DFT results

Compound & Space group & System & Theory & Remark & Result & lab value \\
\hline
Sn2SeTe & Cm & - & B3LYP & - & calculated smallest direct gap 1.534 eV; median energy of the optical transitions 3.324 eV & - \\
Cs$_2$AgBiBr$_6$ & Fm$\bar{3}$m, No. 225 & - & PBEsol & - & lattice constant a 11.19 Å; density 5.038 g/cm³; mean distance to the nearest neighbour 3.002 Å; shortest distance from Ag to its first shell of neighbours 2.752 Å; longest distance from Ag to its first shell of neighbours 2.752 Å & a = 11.278 Å (cubic double perovskite, 300 K, neutron powder diffraction) \\
Zr$_2$Ru$_3$CoSi$_2$Ge & Amm2, No. 38 & - & HSEsol & - & volume 14.5 Å³/atom & - \\
ScBi2FeO6 & R-3 & on the lattice of TiBi2FeO6 & LAK & - & net magnetic moment 0.50 μB/atom & - \\
MgScAlTe$_4$ & I$\bar{4}$, No. 82 & uniaxial strain ∥ [110]: +0.5% & HSE06 & - & lattice constant c 12.58 Å; density 4.131 g/cm³; mean distance to the nearest neighbour 2.681 Å; shortest distance from Sc to its first shell of neighbours 2.799 Å; longest distance from Sc to its first shell of neighbours 2.801 Å; mean transverse strain -0.146 % & - \\
CdZnSnO4 & Pmma & -1% uniaxial strain along [001] & r2SCAN & - & lattice constant a 6.210 Å; lattice constant b 3.272 Å; lattice constant c 8.877 Å; density 6.638 g/cm³; mean distance to the nearest neighbour 2.033 Å; shortest distance from Sn to its first shell of neighbours 1.975 Å & - \\
NbSn & I4/mmm, No. 139 & - & OFR2 & - & density of states within about 0.2 eV of the Fermi level 0.712 states/eV per atom; mean Fermi velocity 3.438 10⁵ m/s & - \\
ZrTa5B6 & C2/m & - & r2SCAN & - & shortest distance from Ta to its first shell of neighbours 2.271 Å; longest distance from Ta to its first shell of neighbours 2.335 Å & - \\
Co2CuAl3 & P4/mmm & - & AM05 & - & density of states within about 0.2 eV of the Fermi level 0.415 states/eV per atom & - \\
AuCu$_3$Sn$_4$ & C2/m, No. 12 & (100) plane strained biaxially by -1.6% & LDA & - & density of states within about 0.2 eV of the Fermi level 0.318 states/eV per atom & - \\
cubic double perovskite Sr$_2$AlTaO$_6$ & - & - & PBEsol & - & volume 11.8 Å³/atom & - \\
SrMgAg$_2$In$_2$ & P$\bar{3}$m1, No. 164 & - & PBEsol & without LO-TO splitting & highest zone-center phonon frequency 188 cm-1 & - \\
Bi$_2$RuCoO$_6$ & C2/m, No. 12 & - & PBEsol & - & net magnetic moment 0.11 μB/atom & - \\
Bi2TeO6 & Cmce & -1% biaxial strain in the (100) plane & GAM & - & energy relative to the unstrained cell 2.310 meV/atom; mean in-plane stress, positive in tension -2.249 GPa & - \\
LaAu2Cu2 & I4/mmm & - & MACE-MPA-0 (machine-learned potential) & without LO-TO splitting & highest zone-center phonon frequency 150 cm-1 & - \\
Sr$_2$HgPAs & Cmc2$_1$, No. 36 & - & r2SCAN & without LO-TO splitting & highest zone-center phonon frequency 240 cm-1 & - \\
AgAlO$_2$ & P6$_3$/mmc, No. 194 & shear strain of +3.6% between the [11$\bar{2}$0] and [1$\bar{1}$00] directions & WC & doubtful & hole mass (harmonic mean over directions) 1.954 m_e & - \\
Nb$_3$Mo$_2$Al & P4/mmm, No. 123 & - & PBEsol & - & elastic constant C33 288.4 GPa; elastic constant C44 65.27 GPa; Poisson's ratio (Hill average) 0.324; longitudinal speed of sound in a polycrystal 5.987 km/s; transverse speed of sound in a polycrystal 3.052 km/s; elastic Debye temperature 400.8 K & - \\
LaPd$_4$Zn & P$\bar{6}$m2, No. 187 & - & HSE06 & doubtful: it includes the strain energy of another functional's geometry & energy relative to the Cmmm structure 94.48 meV/atom & - \\
TiTaO$_4$ & P2$_1$/c, No. 14 & - & MS0 & - & calculated band gap 0.60 eV & - \\
La$_2$SiO$_5$ & C2/c, No. 15 & (001) plane strained biaxially by -1.5% & r2SCAN & without LO-TO splitting & highest zone-center phonon frequency 957 cm-1 & - \\
hexagonal C40 TiSi$_2$ & - & (10$\bar{1}$0) plane strained biaxially by -1% & HSE06 & - & calculated band gap 0.00 eV & unstrained TiSi2 (face-centred orthorhombic, Fddd): band gap 0 eV (a metal, no gap) \\
C$_6$F$_4$I$_2$ & P2$_1$/c, No. 14 & (001) plane strained biaxially by -2% & HSE06+D3 & - & volume 18.6 Å³/atom & unstrained C6F4I2 (P21/c): volume 17.39 Å³/atom (180 K, diffraction) \\
In$_4$NAs$_3$ & P3m1, No. 156 & lattice parameters set to In$_4$NP$_3$ values & PET-OMat-S (machine-learned potential) & - & shear modulus (Hill average) 19.60 GPa; Young's modulus (Hill average) 54.55 GPa; elastic constant C11 108.6 GPa; elastic constant C12 70.47 GPa; elastic constant C13 63.52 GPa; elastic constant C33 148.0 GPa & - \\
Y$_4$SnBiS$_2$ & P2/m, No. 10 & - & HSE06 & - & formation energy -1.54 eV/atom & - \\
KAlSiO$_4$ & I$\bar{4}$, No. 82 & - & LDA & - & volume 14.8 Å³/atom & KAlSiO4 (P63): volume 14.35 Å³/atom (diffraction) \\
Ni2In-type BaF$_2$ & - & P = 16 GPa & r2SCAN & - & change in volume -15.23 % & - \\
SnNi$_2$SeS$_2$ & C2/m, No. 12 & - & vdW-DF2 & doubtful: it includes the strain energy of another functional's geometry & formation energy -0.28 eV/atom & - \\
BaHfN2O8 & P-3m1 & - & MACE-MPA-0+D3(BJ) (machine-learned potential) & - & volume 13.7 Å³/atom & - \\
CaPdO$_3$ & P6$_3$/mmc, No. 194 & - & BEEF-vdW & - & lowest optical phonon at the zone centre (negative if imaginary) -186.4 cm⁻¹ & - \\
VFe6Ni7 & P4/mmm & at 1.5 GPa & PBEsol & - & net magnetic moment 1.33 μB/atom & - \\
GeSn$_2$Zn$_3$O$_6$ & P4mm, No. 99 & - & HSE06 & - & calculated smallest direct gap 2.695 eV & - \\